Simulation summary

GGA-PBEsol gives Cs2Nb3Tc3S6 [Pm] a PBEsol temperature derivative of pressure at constant volume and 300 K of 1.55 MPa/K. GGA-PBE predicts that Cs₃Tl₂Pb [I4/mmm, #139] has a magnetic moment of 0.00 μB per atom. r2SCAN+D4 predicts that CuTaTe₃ [Pnma, #62] has an E_form of -0.32 eV atom⁻¹. r2SCAN+rVV10 predicts that TlAgCd₂Se₄ [I4̄2m, #121] has a volume of 28.6 Å^3/atom. r²SCAN gives PdPtTeO6 [P312] a magnetic moment of 0.00 μB per atom. r²SCAN predicts that RePtAl₃ [P3m1, #156] has a theoretical bandgap energy of 0.00 eV. r²SCAN gives Ca₄BiBr₅ [C2/m, #12] a magnetic moment of 0.00 μB per atom. r2SCAN linear response gives CsFeZnP2 [I-4m2] an energy width of the spin-wave dispersion from a linear-response (LR) calculation of 210 meV, a linear-response Curie–Weiss temperature Θ_CW of -1148 K and a spin-wave velocity (linear response) of 88.2 km/s. r2SCAN+U gives Na₁₁HgMo₄F₂₂ [P1̄, #2] a maximum local magnetic moment of 1.96 μ_B, a J_s of 0.00 T and an energy gain of the FM state over the most stable alternative spin configuration of -56.8 meV per magnetic atom. HSE gives BiTh₂O₂ [I4/mmm, #139] a theoretical bandgap energy of 0.07 eV. r²SCAN predicts that MoNiB [Pnma, #62] has an E_form of -0.40 eV atom⁻¹. r2SCAN+rVV10 gives Cm₃BO₆ [Cmc2₁, #36] a maximum local magnetic moment of 6.29 μ_B, a J_s of 0.00 T and an energy gain of the FM state over the most stable alternative spin configuration of -27 meV per magnetic atom. r²SCAN predicts that CsRb₂HfF₇ [P4/mbm, #127] has a volume of 19.5 Å^3/atom. HSE gives K₂SnBr₆ [P2₁/c, #14] a theoretical minimum direct energy gap of 2.74 eV. HSE predicts that Na2ThF6 [Immm] has a theoretical minimum direct energy gap of 8.97 eV. r²SCAN gives K₂PbBi₃ [R3̄m, #166] an E_form of -0.37 eV atom⁻¹. r²SCAN gives Mn₂Se₃ [R3̄c, #167] a theoretical bandgap energy of 0.00 eV. r2SCAN+U gives FeGaO₂F₂ [I4₁md, #109] a density of 5.01 g/cm^3 and a formation energy ΔE_cp relative to the most competing phases of 103 meV/atom. r²SCAN gives MgBe₂O₃ [Cmc2₁, #36] a volume of 8.2 Å^3/atom. r2SCAN+rVV10 predicts that CrSeI [Pmmn, #59] has a frozen-geometry energy gain of ferromagnetic over antiparallel order of 0.4 meV per magnetic atom, a Δ(E_↑↓ − E_↑↑) per 1% increase in cell volume of -0.03 meV per magnetic atom, a ratio of local moment magnitudes in the ferromagnetic state to those in the antiferromagnetic state of 1.00, a relative volume excess of the ferromagnetic state over the antiparallel spin state of -0.03 %, an absolute change in E_AFM − E_FM at ΔV/V = +1% of 0.03 meV per magnetic atom and a magnitude of the volume change needed to make the two magnetic orders degenerate of 13.8 %. r2SCANh predicts that Lu₂CdSnO₆ [Pm, #6] has a theoretical minimum direct energy gap of 2.98 eV and a density of 8.92 g/cm^3. GGA-PBE gives rock-salt ZnTe [Fm-3m] a volume of 24.0 Å^3/atom. When ZnTe (F-43m) is measured, the volume is 28.22 Å³/atom (diffraction). r2SCAN+U+rVV10 gives CoFeO₂(OH)₂ [Pmc2₁, #26] a volume of 8.5 Å^3/atom. r2SCAN+U predicts that Cr₃NbO₈ [P2₁/c, #14] has a magnetic moment of 0.58 μB per atom.